Computed values

| Compound | Symmetry | Functional | Result | observed |
|---|---|---|---|---|
| orthorhombic terbium manganite | - | r2SCAN+D3 | lattice parameter along the a axis 5.813 Å; unit-cell edge length b 7.359 Å; unit-cell edge length c 5.256 Å | a = 5.856, b = 7.401, c = 5.302 Å (diffraction, on the paper's own axes) |
| hcp Cd | P63/mmc | PBEsol | lattice parameter along the a axis 2.967 Å; unit-cell edge length c 5.483 Å | a = 2.98 Å |
| ferruccite (NaBF4) | Cmcm | optB88-vdW | lattice parameter along the a axis 6.788 Å; unit-cell edge length b 6.140 Å; unit-cell edge length c 6.794 Å | a = 6.837, b = 6.262, c = 6.792 Å (diffraction, on the paper's own axes) |
| Li2WO4 (lithium tungstate) | R-3, No. 148 | BLYP | lattice parameter along the a axis 14.654 Å; unit-cell edge length c 9.767 Å | a = 14.361 Å (trigonal, 300 K, powder XRD) |